Calculated properties

## Zn3Cd4MgS8 in Pm, substitutional In impurity at the Cd site (InCd) (site 3 of 4), 1 in 8
HSE06 hybrid DFT results
calculated largest energy gap near the Fermi level: 1.956 eV
calculated electronic gap between occupied and empty levels: 0.000 eV

## Zn2Ag2Ba in I4/mmm, substitutional Ga impurity at the Zn site (GaZn), 1 in 10
HSE06 hybrid DFT results
substitution energy: -0.2 eV

## AlNiPdRh(110) in F-43m, 8.4 Å film
DFT-LDA results
magnetic moment per atom: 0.2 μB/atom

## Pb4GeSe5(110) in I4, 13.4 Å film
HSEsol results
calculated energy band gap: 1.4 eV
lab value: bulk Pb4GeSe5 (alloy, Fm-3m): band gap = 0.35 eV (300 K)

## YLa4Se5(001) in I4/m, 11.9 Å film
HSE12s results
WF: 2.4 eV

## Rb2VCl3F in Immm, (100) surface, 8.4 Å film
HSE06 hybrid DFT results
remark: not the ground state
magnetic moment per atom: 0.4 μB/atom

## ScCs2Cl5 in P4/mmm, substitutional S impurity at the Cl site (SCl) (6-fold site), 1 in 20
AM05 results
net magnetic moment of the simulation cell (spin only): 1 μ_B
maximum local spin moment: 0.652 μ_B

## InRuSc, (10-10)-cut slab, about 11 Å thick (on the ordered crystal's own axes), with Ge for the outermost In
HSE03 results
calculated energy band gap: 0.0 eV

## Ni2CoSe4(010) in C2/m, 7.2 Å film
HSE06 hybrid DFT results
remark: doubtful: it includes the strain energy of another functional's geometry
surface energy per unit area: 0.4 J m⁻²

## Pb3SeTe2(010) in Pmmn, 12.7 Å film
rSCAN results
remark: doubtful: it includes the strain energy of another functional's geometry
surface energy per unit area: 0.2 J m⁻²

## CaY3 in P-6m2, Hf substituting for Y (next to 12 Y), 1 in 27
r²SCAN+D3(BJ)-ATM results
D(E) averaged from about 0.4 eV below to about 0.4 eV above EF: 1.543 states/eV per atom

## LiCu3MnS4 in P-43m, neutral Cu-on-Mn antisite, 36-atom cell
GGA-PBEsol results
remark: doubtful: the average over energy may be far from the value at the Fermi level itself, and can even change the other way
D(E) averaged from about 0.4 eV below to about 0.4 eV above EF: 0.540 states/eV per atom
electron spin polarization in an energy window around EF: 47.71 %

## Sn4CuNi in P4/mmm, substitutional In impurity at the Sn site (InSn), 1 in 16
r2SCAN meta-GGA results
substitution energy: -0.3 eV

## In7GaP6As2 in Pm, neutral As vacancy (next to 2 Ga and 2 In), 32-atom cell, from the pure elements
GGA-PBEsol results
ΔEf: 2.5 eV

## FeCuI4 in C2, neutral Cu vacancy defect (VCu), 36-atom cell, from the pure elements
MACE-MPA-0 (machine-learned potential) results
ΔEf: 0.5 eV

## RuSnSr2O6 in C2/m
SevenNet-l3i5 (machine-learned potential) results
bulk modulus B0: 156 GPa

## Pd2Ir7La3 in C2/m, substitutional Ag impurity at the Ir site (AgIr) (6-fold site), 1 in 21
GGA-PBEsol results
substitution energy: 0.6 eV

## CoC6N6H3 in P-31m, neutral H vacancy defect (VH), 32-atom cell
HISS results
remark: doubtful: differences from other cells or methods may come from unequal k-meshes, smearings or other settings
maximum local spin moment: 0.163 μ_B

## RuBa3Sb2O6 in P-3m1
HSE06 hybrid DFT results
D(E) averaged from about 0.4 eV below to about 0.4 eV above EF: 0.212 states/eV per atom

## Al2Cu2Ca in I4/mmm
r2SCAN meta-GGA results
volume per atom: 18 A^3/atom

## chalcopyrite SnZnP2, substitutional Br impurity at the P site (BrP), 12.5% Br
DD-r²SCANH results
calculated largest energy gap near the Fermi level: 0.782 eV
calculated electronic gap between occupied and empty levels: 0.782 eV
lab value: undoped SnZnP2 (chalcopyrite, I-42d): band gap = 1.6 eV (direct, approximate value)

## Zr3Cd in Fmmm
SevenNet-0 (machine-learned potential) results
bulk modulus B0: 102 GPa

## TcRb2Br2I4 in C2/m
HSE06 hybrid DFT results
calculated energy band gap: 0.0 eV

## InAg4Au(11-20) in P3m1, 5.9 Å film
GGA-PBEsol results
surface energy per unit area: 0.9 J m⁻²